Simulation summary

crystal	space group	system	lab value	functional	remark	result
ZrPtS4	-	sheet	-	DFT-PBE	-	mean distance to the nearest neighbour 2.458 Å; height between the outermost atoms 2.981 Å; lattice constant a 3.632 Å; lattice constant b 5.955 Å; mean distance from the Zr site to its 6 nearest neighbours 2.572 Å
InGaZnO4	R3m	+2.4% biaxial strain in the (0001) plane, other dimensions held	-	DFT-PBEsol	-	lowest optical phonon at the zone centre (negative if imaginary) 88.21 cm⁻¹
Hf2N2S	No. 194	-	-	SevenNet-l3i5 (machine-learned potential)	-	energy of formation -1.82 eV per atom
SnVSe4	No. 164	on the lattice of TaSnSe4	-	PBE+D3(BJ)	-	mean distance to the nearest neighbour 2.619 Å; mean distance from the V site to its 6 nearest neighbours 2.552 Å
RuGe	No. 194	started as NiAs type	RuGe (B20 cubic, P213): band gap 0.15 eV (ceramic, electrical resistivity)	DFT-r2SCAN	-	computed band gap 0.00 eV
ordered Cs0.5K0.5SnBr3	No. 123	-	-	DFT-PBEsol	-	energy of formation -1.29 eV per atom
ReNbS2Se2	No. 187	-2% uniaxial strain along [1-100]	-	r²SCAN+D3(BJ)	-	computed band gap 0.00 eV
Ge4Si5C5	No. 8	-	-	GFN1-xTB (tight binding)	doubtful: it relaxed to a cell whose proportions differ from the given one's by over 8%	density of states within about 0.4 eV of the Fermi level 0.280 states/eV per atom
ZnSnO2	No. 6	-	-	DFT (LDA)	-	computed band gap 0.60 eV
Si2GeN4	No. 11	-	-	DFT (LDA)	-	shortest distance from Ge to its first shell of neighbours 1.807 Å; longest distance from Ge to its first shell of neighbours 1.840 Å
ordered Sn0.3125Ge0.6875	No. 6	-	-	PET-OMat-S (machine-learned potential)	-	volume 27.8 Å³ per atom
ordered Ba0.5Sr0.5TiO3	No. 123	-	Ba0.5Sr0.5TiO3 (alloy, Pm-3m): optical gap 3.05 eV (film, spin-coated at 5500 rpm on Si(100), annealed 850 C, reflectance Tauc plot)	DFT-r2SCAN	-	computed band gap 2.14 eV
GaS	No. 187	on the lattice of GaSe	-	PBE+D3(BJ)	-	mean electron mass 0.18 electron masses
Zr3Si3N8	No. 174	-	-	PET-OMat-S (machine-learned potential)	without LO-TO splitting	top optical phonon 923 cm⁻¹
BiYAl2O6	I-42m	at 4 GPa	-	DFT-PBEsol	-	mean electron mass 0.29 electron masses
β′-AgCd	-	-	-	WC	-	density of states within about 0.2 eV of the Fermi level 0.251 states/eV per atom; mean Fermi velocity 15.54 10⁵ m/s
S	P3121	at 1.5 GPa	S (Fddd) at ambient pressure: volume 25.78 Å³/atom (diffraction)	PBE+D3(BJ)	-	volume 21.1 Å³ per atom
anti-Ruddlesden–Popper Ca4As2O	-	+2% uniaxial strain along [001], other dimensions held	-	PBE+D3	-	mean electron mass 0.26 electron masses
Li2AsCl	P-6m2	at 2 GPa	-	DFT-PBEsol	-	volume 17.2 Å³ per atom
PbGe2Se3	No. 71	-	-	DFT-PBEsol	-	energy of formation -0.31 eV per atom
PtZrTiS6	-	sheet, +1.5% biaxial strain in its plane	-	DFT-HSE06	-	electron affinity 5.06 eV
CaAg2O2	No. 15	-	-	revPBE	-	computed band gap 1.32 eV
GeSe	-	2D slab, +4.8% uniaxial strain along a shortest lattice vector	-	PET-OMAD-S (machine-learned potential)	-	energy relative to the unstrained cell 7.435 meV/atom; uniaxial stress, positive in tension 1.258 N/m
ordered Hf0.5Ti0.5O2	No. 109	+1.5% biaxial strain in the (001) plane	-	DFT-PBE	-	volume 12.0 Å³ per atom
Ni4CoSi10	No. 166	-3% uniaxial strain along [0001]	-	DFT-r2SCAN	-	density of states within about 0.4 eV of the Fermi level 0.213 states/eV per atom
BiSb3S2Te4	No. 8	-	-	PET-MAD-S 1.6+D3(BJ) (machine-learned potential)	-	energy of formation -0.22 eV per atom
BN	No. 194	-	-	GFN1-xTB (tight binding)	-	lowest optical phonon at the zone centre (negative if imaginary) 18.71 cm⁻¹
VTa2MoO8	No. 8	-0.5% biaxial strain in the (001) plane	-	HSEsol	-	net moment 0.25 μB per atom
Mo3SSe3Te2	-	2D slab	-	DFT (LDA)	-	computed band gap 1.43 eV
MgZnO2	R-3m	-3% biaxial strain in the (0001) plane	-	rev-vdW-DF2	-	volume 9.5 Å³ per atom
wurtzite AlSb	No. 186	-	-	WC	-	energy relative to the I-4m2 structure -179.4 meV/atom
umangite (Cu3Se2)	-	-	volume 17.56 Å³/atom (diffraction)	DFT-PBEsol	-	volume 16.9 Å³ per atom